Calculated properties

Cu3Au-type Cu$_{3}$Pd, -3% strain along the [111] axis, no transverse cell relaxation; hybrid DFT (HSE06); computed band gap: 0.0 eV; vs experiment: unstrained Cu3Pd (Fm-3m): band gap = 0 eV (a metal, no gap)
Co$_{2}$O$_{6}$PdRh (R3, No. 146), R3 configuration, 75% heteroatomic pairs; DFT (PBEsol); lattice constant a: 4.973 Å; lattice parameter c: 13.37 Å; density: 7.360 g/cm3; mean nearest-neighbour (NN) spacing: 1.933 Å
GeSnSr$_{2}$Zn$_{2}$ (P$\bar{6}$m2, No. 187); HSE12s; C33: 55.10 GPa; C44: 31.34 GPa; ν$_{H}$: 0.183; longitudinal acoustic velocity (polycrystalline average): 4.188 km s⁻¹; transverse sound velocity v$_{t}$ of the polycrystalline aggregate: 2.608 km s⁻¹; Debye temperature from elastic wave velocities: 285.7 K
C$_{2}$Mo$_{2}$N$_{3}$Ti$_{3}$ (R3m, No. 160); rSCAN (remark: doubtful: it includes the strain energy of another functional's geometry); formation energy per atom: -1.0 eV per atom
Co$_{5}$Ta$_{2}$W (Pmmm, No. 47); SevenNet-0 (machine-learned potential) (remark: without LO-TO splitting); highest phonon wavenumber at q = 0 (without LO–TO splitting): 201 cm^-1
MgMoZr$_{2}$ (P4/mmm, No. 123); WC; average DOS within approximately ±0.2 eV of the Fermi level: 0.963 states/eV per atom; average electron speed at the Fermi level: 3.207 10⁵ m/s
AlCoS$_{7}$Y$_{3}$ (P6$_{3}$, No. 173); HLE16; net spin moment: 0.2 μB/atom
PdIn2SnO6 (R3); hybrid DFT (HSE06); computed band gap: 0.0 eV
CuMn$_{5}$ (Cmmm, No. 65); MACE-MPA-0 (machine-learned potential); G$_{H}$: 57.30 GPa; VRH-averaged elastic modulus E: 145.4 GPa; ν$_{H}$: 0.269; longitudinal acoustic velocity (polycrystalline average): 4.800 km s⁻¹; transverse sound velocity v$_{t}$ of the polycrystalline aggregate: 2.700 km s⁻¹; Debye temperature from elastic wave velocities: 391.7 K
Au$_{4}$InSbSn$_{2}$ (I4/mmm, No. 139); rVV10; V/N: 25 Å³/atom
Cl3 H4 N1 Pb1 (R3, #146); hybrid DFT (HSE06); computed lowest direct bandgap: 3.704 eV
Al$_{6}$AuNiPt$_{2}$ (P3m1, No. 156); optB88-vdW; average DOS within approximately ±0.2 eV of the Fermi level: 0.194 states/eV per atom
Ge$_{2}$MgO$_{5}$Sn$_{2}$ (Cm, No. 8); DFT (PBEsol) (remark: doubtful: the cell's symmetry or starting geometry may have kept it from a lower structure); reciprocal of the direction-averaged inverse hole effective mass: 1.511 m_e
Pt$_{7}$Zr$_{2}$ (C2/m, No. 12); DFT (PBEsol); avg. 1NN shell distance (Pt site): 2.791 Å
Sc$_{6}$SeTe$_{8}$ (P3m1, No. 156), +2% (0001) biaxial strain; revPBE0; computed band gap: 1.9 eV
O$_{2}$Rb$_{5}$RhTe (P4/mmm, No. 123); SevenNet-l3i5+D3(BJ) (machine-learned potential); C44: 6.27 GPa; ν$_{H}$: 0.301; longitudinal acoustic velocity (polycrystalline average): 2.811 km s⁻¹; transverse sound velocity v$_{t}$ of the polycrystalline aggregate: 1.499 km s⁻¹; Debye temperature from elastic wave velocities: 155.2 K
C$_{2}$Hf$_{3}$ScTe$_{2}$ (P3m1, No. 156); DFT (PBEsol); average DOS within approximately ±0.2 eV of the Fermi level: 0.304 states/eV per atom
Cu$_{5}$Ni$_{2}$Pd (I4/mmm, No. 139); hybrid DFT (HSE06); V/N: 12 Å³/atom
As$_{3}$Ga$_{4}$Na$_{4}$P (P1, No. 1); DFT (r2SCAN); density: 3.821 g/cm3; mean nearest-neighbour (NN) spacing: 2.627 Å; lattice constant a: 5.243 Å; length of lattice vector b: 7.681 Å; lattice parameter c: 8.195 Å; average distance from the Ga site to its 4 nearest neighbors: 2.521 Å
KLiSbTl (R3m, No. 160); PBEsol+D3(BJ); bulk modulus B: 22 GPa
V2GaC (P63/mmc), (0001) in-plane biaxial strain of +1%; HSE12; average DOS within approximately ±0.2 eV of the Fermi level: 0.380 states/eV per atom; energy difference ΔE with respect to the unstrained lattice: 3.055 meV atom⁻¹; mean biaxial stress (tension positive): 3.859 GPa
C$_{4}$Cl$_{6}$Ge$_{2}$O$_{4}$Ru (P2$_{1}$/c, No. 14), pressure: 1 GPa; rVV10; V/N: 20 Å³/atom; vs experiment: C4Cl6Ge2O4Ru (P21/c) at ambient pressure: volume = 22.58 Å³/atom (diffraction)
Ga4Al2N5P (Cm); DFT (r2SCAN); median photon energy hν for optical transitions: 7.093 eV
β-InSe (P63/mmc), +2% biaxial strain in the (0001) plane; r²SCAN+D3(BJ); lattice constant a: 4.101 Å; lattice parameter c: 16.73 Å; density: 5.282 g/cm3; mean nearest-neighbour (NN) spacing: 2.664 Å; minimum distance from In to its nearest neighbors: 2.664 Å; largest In–ligand distance in the first coordination shell: 2.791 Å; vs experiment: unstrained InSe (beta polytype, hexagonal, P63/mmc): a = 4.005, c = 16.66 Å (single crystal, X-ray diffraction); unstrained InSe (hexagonal, P63/mmc): density = 5.55 g/cm³
BeO (P42/mnm), -3% uniaxial strain along [100], other dimensions held; GLLB-SC; electron effective mass m*: 0.61 m_e
Au$_{8}$GaZn$_{2}$ (C2/m, No. 12); MACE-MPA-0 (machine-learned potential); G$_{H}$: 14.09 GPa; VRH-averaged elastic modulus E: 40.43 GPa; ν$_{H}$: 0.435; longitudinal acoustic velocity (polycrystalline average): 2.824 km s⁻¹; transverse sound velocity v$_{t}$ of the polycrystalline aggregate: 0.958 km s⁻¹; Debye temperature from elastic wave velocities: 125.0 K
In$_{2}$NSc$_{6}$ (Fm$\bar{3}$m, No. 225); vdW-DF-cx; V/N: 20 Å³/atom
Ba$_{3}$F$_{14}$SrZn$_{3}$ (P31m, No. 157); SevenNet-l3i5 (machine-learned potential); V/N: 16 Å³/atom
Na2InBS4 (I-4); DFT (r2SCAN); electron effective mass m*: 0.35 m_e
Ag$_{2}$Mg$_{2}$Sr (I4/mmm, No. 139); PET-OMat-S (machine-learned potential); formation energy per atom: -0.3 eV per atom
AlO$_{4}$Pt (P$\bar{4}$2$_{1}$m, No. 113); DFT (r2SCAN); V/N: 10 Å³/atom
B$_{2}$Ga$_{5}$InP$_{8}$ (R3m, No. 160), +0.8% strain applied along the [0001] axis; DFT (r2SCAN); ⟨ε$_{⊥}$⟩: -0.158 %